Task: estimate the r²SCAN+rVV10 result for Nb2Ru (P-3m1).
Answer: density of electronic states g(E) within roughly 0.2 eV on either side of the Fermi level 0.423 states/eV per atom

Q: What does PBEsol give for TaSi (Immm)?
A: The density of electronic states g(E) within roughly 0.2 eV on either side of the Fermi level is 0.212 states/eV per atom, the mean Fermi speed is 3.627 10⁵ m/s, the isotropically averaged Drude plasma energy is 2.258 eV and the (ρλ)_avg over directions is 44.92 10⁻¹⁶ Ω m².

Q: What does PBEsol give for InAl3P3As (Pmm2) (on the lattice of GaAl3P3As)?
A: The calculated energy gap is 1.2 eV.

Task: estimate the PBEsol result for Ru2CoCu (R-3m).
Answer: softest optical mode frequency at q = 0 (negative if unstable) 99.73 1/cm

Q: What does LDA give for AlInP2 (Cm)?
A: The energy of mixing ΔE_mix (reference states: InP and AlP, both in space group P63mc) is 13.73 meV/atom.

Task: estimate the WC result for VMnIrPt (Pmmm) (remark: doubtful).
Answer: density of electronic states g(E) within roughly 0.2 eV on either side of the Fermi level 0.636 states/eV per atom, mean Fermi speed 4.144 10⁵ m/s, spin polarization around the Fermi energy -21.20 % and largest on-site spin moment 2.168 μ_B

In experiments on unstrained C (diamond, Fd-3m), the band gap is 5.5 eV.
Q: What does rSCAN give for C (Fd-3m) (-1.5% uniaxial strain along [110], other dimensions held)?
A: The calculated energy gap is 4.2 eV.

Task: estimate the r²SCAN+D3(BJ) result for MgCdAt4 (I4_1/a).
Answer: average electron effective mass 0.20 mₑ

Q: What does MEAM (force field) give for B20 PdAl (-1% biaxial strain in the (001) plane)?
A: The softest optical mode frequency at q = 0 (negative if unstable) is 91.06 1/cm.

Task: estimate the r²SCAN result for Rb4AlGa3Si2Ge2 (Imm2) (+1.6% uniaxial strain along [001]).
Answer: ΔE vs. the undeformed cell 2.270 meV/atom and σ_uniaxial (tensile > 0) 1.508 GPa

Task: estimate the PBEsol result for FrBaF3 (R3c).
Answer: softest optical mode frequency at q = 0 (negative if unstable) 35.74 1/cm

Task: estimate the WC result for GeSn3O8 (Pmmm).
Answer: calculated energy gap 0.5 eV

Q: What does HSE06 give for LiTlCl2 (Cmcm) (remark: without LO-TO splitting)?
A: The highest optical phonon frequency at Γ is 357 1/cm.

Q: What does optB88-vdW give for InAl4NAs4 (Imm2)?
A: The average electron effective mass is 0.07 mₑ.

Task: estimate the vdW-DF3-opt2 result for Cd2SeTe (P3m1) (remark: doubtful: the gap is so narrow that the bands may be crossed or inverted).
Answer: calculated energy gap 0.0 eV

Task: estimate the r²SCAN+SOC result for K4Cu3Ag (Pmm2).
Answer: enthalpy of formation 0.3 eV atom⁻¹

Task: estimate the r²SCAN result for Fe3Ag3O4 (R-3m) (remark: not the ground state).
Answer: density of electronic states g(E) within roughly 0.2 eV on either side of the Fermi level 0.254 states/eV per atom, spin polarization around the Fermi energy -100 % and largest on-site spin moment 3.058 μ_B

Q: What does PBE0 give for LiTiPdTl (F-43m) (on the lattice of LiTiPdAl)?
A: The calculated energy gap is 1.6 eV.

Task: estimate the PET-MAD-S 1.6 (machine-learned potential) result for PtPbF6 (R-3) (remark: without LO-TO splitting).
Answer: highest optical phonon frequency at Γ 579 1/cm

Q: What does PBEsol give for Li2Be2PAs (P-6m2)?
A: The softest optical mode frequency at q = 0 (negative if unstable) is 97.68 1/cm, the one-third of the trace of the high-frequency dielectric tensor is 11.19, the directionally averaged lattice thermal conductivity κL at 300 K is 3.897 W/m·K, the κ_lat ⊥ c at 300 K is 5.323 W/m·K, the κph ∥ c at 300 K is 1.046 W/m·K and the lattice thermal conductivity (κxx + κyy + κzz)/3 at 300 K with one isotope per element is 3.916 W/m·K.

Q: What does r²SCAN give for BeHg2Se2Te (Imm2)?
A: The bulk modulus K is 53 GPa.

Q: What does LDA give for Au2Cu (I4/mmm)?
A: The density of electronic states g(E) within roughly 0.2 eV on either side of the Fermi level is 0.300 states/eV per atom and the mean Fermi speed is 10.55 10⁵ m/s.

Q: What does optB88-vdW give for Li2BaCaSb2 (P-3m1)?
A: The hole eff. mass (directional harmonic avg.) is 0.168 mₑ, the shear modulus (VRH average) is 29.23 GPa, the Young's modulus (Voigt–Reuss–Hill average) is 69.14 GPa, the elastic stiffness coefficient c11 is 82.37 GPa and the elastic stiffness coefficient c12 is 15.26 GPa.

Q: What does r²SCAN+SOC give for AuAgIn3Sn (Pmm2) (at 3 GPa)?
A: The density of electronic states g(E) within roughly 0.2 eV on either side of the Fermi level is 0.341 states/eV per atom.

Task: estimate the r²SCAN0 result for YGaN2 (P2/m) (on the lattice of ScGaN2).
Answer: calculated energy gap 3.1 eV

Measurements on InN (P63mc) find a volume of 15.39 Å³/atom (diffraction).
Q: What does r²SCAN give for wurtzite InN (P63mc)?
A: The cell volume per atom is 16 A^3/atom.

Task: estimate the HSE06 result for PNO (I2_12_12_1) (+2% biaxial strain in the (010) plane).
Answer: calculated energy gap 6.8 eV

Q: What does r²SCAN+D4 give for Al3BN4 (P-43m)?
A: The softest optical mode frequency at q = 0 (negative if unstable) is 352.2 1/cm, the one-third of the trace of the high-frequency dielectric tensor is 4.478, the long-wavelength refractive index n∞ averaged over polarisation directions is 2.116 and the refractive index difference ne − no is 0.000.

Q: What does r²SCAN give for CdHgZn4S2Te4 (C222)?
A: The hole eff. mass (directional harmonic avg.) is 0.212 mₑ, the maximum zone-centre vibrational frequency of the computational cell is 254.3 1/cm and the energy of mixing ΔE_mix (reference states: CdZn2STe2 and HgZn2STe2, both in space group I-4m2) is -0.005 meV/atom.

Task: estimate the r²SCAN+D3(BJ) result for Mg2H2O3 (P-3m1) (-2% uniaxial strain along [11-20]) (remark: without LO-TO splitting).
Answer: highest optical phonon frequency at Γ 3893 1/cm

Q: What does HSEsol give for La2Rh4ZnGe3 (P-4m2)?
A: The cell volume per atom is 18 A^3/atom.

Q: What does PBEsol give for B11 TiAg (P4/nmm) (remark: doubtful)?
A: The density of electronic states g(E) within roughly 0.2 eV on either side of the Fermi level is 0.564 states/eV per atom and the mean Fermi speed is 2.446 10⁵ m/s.